{"compound": "SrZnSi", "space_group": "P6₃/mmc", "method": "PET-OMat-S (machine-learned potential)", "cell volume per atom [Å^3/atom]": 24.3}
{"compound": "Zn₃NCl₂I", "space_group": "Pm", "method": "PBEsol", "cell volume per atom [Å^3/atom]": 21.3}
{"compound": "Ga₆N₃PAs₂", "space_group": "P31m", "method": "r2SCAN+D3(BJ)+SOC", "cell volume per atom [Å^3/atom]": 16.1}
{"compound": "B3 ZnO", "method": "CHGNet 0.3.0 (machine-learned potential)", "cell volume per atom [Å^3/atom]": 12.4, "observed": "ZnO (P63mc): volume = 11.90 Å³/atom (293 K, diffraction)"}
{"compound": "PbSi₄C₅", "space_group": "R3m", "method": "PBEsol", "cell volume per atom [Å^3/atom]": 11.7}
{"compound": "In₂Al₄N₃As₃", "space_group": "P3m1", "method": "optB88-vdW", "cell volume per atom [Å^3/atom]": 18.7}
{"compound": "Mg₃Cd₂HgS₆", "space_group": "P3m1", "method": "r²SCAN", "cell volume per atom [Å^3/atom]": 24.1}
{"compound": "SnPbS₂", "space_group": "R3̄m", "method": "PBEsol", "cell volume per atom [Å^3/atom]": 24.7}
{"compound": "cristobalite-type GeO₂", "space_group": "P4₁2₁2", "system": "+3% biaxial strain parallel to (110)", "method": "PBEsol", "cell volume per atom [Å^3/atom]": 15.5, "observed": "unstrained GeO2 (P42/mnm): volume = 9.26 Å³/atom (diffraction)"}
{"compound": "Sr₄Sc₄In₃Ga", "space_group": "I4mm", "method": "PET-OMat-S (machine-learned potential)", "cell volume per atom [Å^3/atom]": 31.7}
{"compound": "MgCu2SiSe4", "space_group": "I-42m", "method": "PBEsol", "cell volume per atom [Å^3/atom]": 21.6, "observed": "MgCu2SiSe4 (Pmn21): volume = 21.98 Å³/atom (293 K, diffraction)"}
{"compound": "Sc2N", "space_group": "P-3m1", "method": "HSE06", "cell volume per atom [Å^3/atom]": 16.1}
{"compound": "Sc₂PBi", "space_group": "P6₃/mmc", "system": "+1.5% biaxial strain parallel to (112̄0)", "method": "PET-OMAD-S (machine-learned potential)", "cell volume per atom [Å^3/atom]": 22.0}
{"compound": "Cs₃SO₄H", "space_group": "P4̄3m", "method": "PBEsol+D3", "cell volume per atom [Å^3/atom]": 22.3}
{"compound": "K₂FeGeTe₄", "space_group": "I4̄2m", "system": "uniaxial strain ε = -0.5% along [001]", "method": "PBEsol", "cell volume per atom [Å^3/atom]": 30.9}
{"compound": "Mg3Zn3SnO8", "space_group": "C2/m", "method": "HSE06", "cell volume per atom [Å^3/atom]": 10.6}